* Ir4GeSi in P4/mmm: DFT-r2SCAN calculated density 15.79 g/cm³, mean NN distance 2.441 Å, a 4.006 Å, unit-cell parameter c 5.695 Å, Ir-site bond length averaged over the 9 nearest neighbours 2.658 Å
* KTiF2Cl2 in P4/mmm: MS-PBEl total magnetic moment per atom 0.17 μB per atom
* AgCu2Al3 in P-3m1: DFT-PBEsol (remark: without LO-TO splitting) highest optical phonon frequency at Γ 304 1/cm
* BaCaBeSb2 in Cmc21, at 1 GPa: r2SCAN+SOC calculated band gap 0.22 eV
* HfAlSe in P4/nmm: MACE-MPA-0 (machine-learned potential) elastic stiffness constant C44 63.21 GPa, Voigt-Reuss-Hill Poisson ratio ν_VRH 0.281
* HfRhPtZn in I-4m2: DFT-r2SCAN resistivity–mean free path product in the basal plane 45.06 10⁻¹⁶ Ω m², c-axis resistivity scaling figure of merit (ρ_0λ) 5.947 10⁻¹⁶ Ω m²
* Mg2Hg2SeTe3 in P-4m2: DFT-HSE06 lowest optical phonon frequency at Γ (imaginary shown as negative) 24.90 1/cm
* Fe3PtCo2 in Cmmm: DFT-PBEsol lowest optical phonon frequency at Γ (imaginary shown as negative) 136.1 1/cm
* Ta2VCo in Immm: optB86b-vdW DOS within ~0.4 eV of E_F 1.012 states/eV per atom, electron spin polarization in an energy window around E_F 9.89 %, maximum site-projected spin moment 0.513 Bohr magnetons
* SrCa3Zn2 in P4mm: DFT-PBEsol lowest optical phonon frequency at Γ (imaginary shown as negative) 47.25 1/cm, e-ph resistivity at 300 K (I ∥ ab) 21.83 micro-ohm cm, phonon-limited resistivity along the c axis at 300 K 21.77 micro-ohm cm, electron-phonon coupling constant λ 0.248, average distance an electron travels between collisions at 300 K 9.086 nm
* MgCuF4 in P21/c: DFT-HSE06 volume 11.3 Å^3/atom
* dhcp Pd in P63/mmc, uniaxial strain ε = -0.8% along [11-20]: DFT-PBEsol lowest optical phonon frequency at Γ (imaginary shown as negative) 54.74 1/cm
* AgCuCdSiSe4 in I-4: DFT (LDA) lowest optical phonon frequency at Γ (imaginary shown as negative) 35.33 1/cm
* Ba3In2O6 in I4/mmm: DFT-r2SCAN static dielectric constant κ 22.2
* CaAg2Ga4 in I4/mmm: DFT (LDA) DOS within ~0.2 eV of E_F 0.432 states/eV per atom
* Mg3BN3 in P4/mmm: AK13 electron band mass 0.39 m0
* BaNiRhP2 in I-4m2: MACE-MPA-0 (machine-learned potential) volume 19.7 Å^3/atom
* Y2ZnIn in P4/mmm, +2.4% uniaxial strain along [001]: LAK DOS within ~0.2 eV of E_F 0.629 states/eV per atom, average Fermi velocity 3.994 10⁵ m/s, E_strain 2.254 meV per atom, tension-positive uniaxial stress 1.341 GPa
* BaGe2F6 in Immm: HSE06+BSE binding energy of the lowest zero-momentum exciton 1.048 eV, optical gap (lowest bright exciton) 4.024 eV, index of refraction at 589 nm (excitons included) 1.876
* Mg2LaYPd2Si4 in C222: vdW-DF3-opt2 DOS within ~0.4 eV of E_F 0.252 states/eV per atom, energy of mixing ΔE_mix (reference states: MgLaPdSi2 and MgYPdSi2, both in space group I-4m2) 8.964 meV per atom
* Sc3AuGa2 in P4/mmm: DFT-HSE06 (remark: doubtful: it includes the strain energy of another functional's geometry) enthalpy of formation -0.70 eV per atom
* Rb2PbCd2Se4 in C2/m, uniaxial strain ε = +2% along [010]: WC E_strain 1.630 meV per atom, tension-positive uniaxial stress 0.866 GPa
* CaMg3La2 in P4/mmm: r2SCAN+SOC enthalpy of formation -0.11 eV per atom
* CrFePd8Au2 in Fmmm: PET-OMat-S (machine-learned potential) (remark: not the ground state) shear sound speed (polycrystalline) 1.972 km s⁻¹, elastic-constant Debye temperature T_D 265.4 K
* MgNi2In in P4/mmm: DFT-r2SCAN a 4.252 Å, unit-cell parameter c 3.180 Å, calculated density 7.410 g/cm³, mean NN distance 2.655 Å
* SrAgIn in Imm2: DFT-r2SCAN a 4.972 Å, lattice constant b 7.997 Å, unit-cell parameter c 8.315 Å, calculated density 6.234 g/cm³, mean NN distance 3.044 Å, mean nearest-neighbour (NN) distance of silver for a coordination number of 10 3.282 Å; vs experiment: a = 4.959, b = 7.947, c = 8.519 Å (X-ray diffraction, on the paper's own axes)
* CuInSiS4 in I-4, +0.5% biaxial strain in the (001) plane: DFT-r2SCAN calculated E_g^dir 1.881 eV
* Mg3Y6Al2In in Immm: DFT-HSE06 compression modulus 56 GPa
* SrGeSSe in P4/mmm: DFT (LDA) enthalpy of formation -1.12 eV per atom
* CaAl2Te4 in I422: DFT-HSE06 calculated E_g^dir 2.179 eV
* Sr3Ca3Ga4As8 in C2: PET-MAD-S 1.6 (machine-learned potential) enthalpy of formation -1.04 eV per atom
* WRu3Ge4 in R3: DFT-HSE06 calculated band gap 0.00 eV